Simulation summary

We ran PBE+D3(BJ) on Mo4SSe5Te2 (Pm) (under uniaxial strain of -2.25% in the [010] direction, other dimensions fixed) and found that its average electron effective mass is 0.52 m0.
When Heusler FeCo2Ge (Fm-3m) is calculated with r2SCAN, the atomic volume is 12 Å^3/atom.
We ran revPBE on Sn3HfO8 (P-42m) (at p = 6 GPa) and found that its atomic volume is 12 Å^3/atom.
We ran HSE06 on ScGe2SbTe5 (P3m1) and found that its calculated electronic band gap is 0.6 eV.
We ran TPSS on hexagonal dicobalt germanide and found that its D(E) averaged from about 0.2 eV below to about 0.2 eV above EF is 0.963 states/eV per atom.
We ran PBE on beta-titanium (remark: doubtful: the cell is unstable against strain in DFT) and found that its single-crystal elastic constant C11 is 90.65 GPa, its single-crystal elastic constant C12 is 113.7 GPa and its single-crystal elastic constant C44 is 40.52 GPa.
We ran r2SCAN on a sheet of WTe2 and found that its D(E) averaged from about 0.2 eV below to about 0.2 eV above EF is 0.138 states/eV per atom.
We ran PBE+D3(BJ) on TaW3S7Se (P3m1) and found that its D(E) averaged from about 0.4 eV below to about 0.4 eV above EF is 0.181 states/eV per atom.
Experiment gives unstrained Ag2PbO2 (C2/c) a volume of 17.34 Å³/atom (diffraction). We ran WC on silver plumbite (Ag2PbO2) (C2/c) (uniaxial strain ∥ [100]: -1%) and found that its atomic volume is 17 Å^3/atom.
When unstrained KBr (Fm-3m) is measured, the longitudinal speed of sound is 3.075 km/s (isotropic speed). When unstrained KBr (NaCl structure, Fm-3m) is measured, the transverse speed of sound is 1.685 km/s (polycrystal, derived from elastic constants and density, VRH average) and the Debye temperature is 172 K (from elastic constants, near 0 K). When unstrained KBr (rock salt, Fm-3m) is measured, the Poisson's ratio is 0.272 (293 K, Hill average of single-crystal constants, resonance). We ran PBEsol on potassium bromide (KBr) (Fm-3m) (fixed KI cell) and found that its ν_VRH is 0.133, its isotropic aggregate VP is 2.180 km/s, its polycrystalline shear wave velocity is 1.418 km/s and its ΘD (elastic) is 132.2 K.
We ran SevenNet-0 (machine-learned potential) on Sn3Ge3N8 (R-3m) ((0001) biaxial strain, ε = +1.5%) and found that its atomic volume is 12 Å^3/atom.
When BeO (P63mc) is measured, the band gap is 10.6 eV (wurtzite). We ran RPBE on wurtzite beryllium oxide and found that its calculated lowest direct band-gap energy E_dir is 7.741 eV.
When Li2H2NCl (Pm) is calculated with PBE (remark: doubtful), the reciprocal of the direction-averaged inverse hole effective mass is 0.404 m0.
When Ni2Co4FeMn (P3m1) ((0001) biaxial strain, ε = -1%) is calculated with PBEsol, the a is 2.429 Å, the cell length c is 16.04 Å, the crystal density is 9.402 g/cc, the ⟨dNN⟩ is 2.410 Å, the minimum first-shell coordination distance d_min of Mn is 2.370 Å and the maximum first-shell bond length around manganese is 2.452 Å.
We ran PBE+D3(BJ) on Ga4TeSeS2 (R3m) and found that its reciprocal of the direction-averaged inverse hole effective mass is 0.260 m0.
We ran PBE on PdCoF4 (Cmmm) ((001) biaxial strain, ε = +0.5%) and found that its total magnetic moment per atom is 0.2 Bohr magnetons per atom.
When Zn4GeSiO8 (I-4) (under uniaxial strain of +4.5% in the [100] direction, other dimensions fixed) is calculated with PBEsol, the ⟨dNN⟩ is 1.795 Å, the minimum first-shell coordination distance d_min of Ge is 1.775 Å and the maximum first-shell bond length around germanium is 1.776 Å.
When Al5NP4 (Imm2) (uniaxial strain ∥ [010]: +0.8%) is calculated with PET-OMAD-S (machine-learned potential), the atomic volume is 18 Å^3/atom.
We ran LDA on Rb2SnBr3I3 (Fmm2) and found that its atomic volume is 35 Å^3/atom.
When RuZrSr2O6 (I4/m) ((001) biaxial strain, ε = +4.5%) is calculated with LDA, the total magnetic moment per atom is 0.2 Bohr magnetons per atom.
When Cd3MgO4 (P3m1) is calculated with HSE06@PBE, the calculated lowest direct band-gap energy E_dir is 1.415 eV.
We ran PBE on Al2CoLa (Cmmm) ((001) biaxial strain, ε = +1%) and found that its maximum first-shell bond length around aluminum is 2.673 Å and its strain along the (001) plane normal is -1.464 %.
We ran PBE on KTlI2 (P4/mmm) and found that its atomic volume is 40 Å^3/atom.
When Al4AsPSb2 (Pm) is calculated with PBE, the atomic volume is 26 Å^3/atom.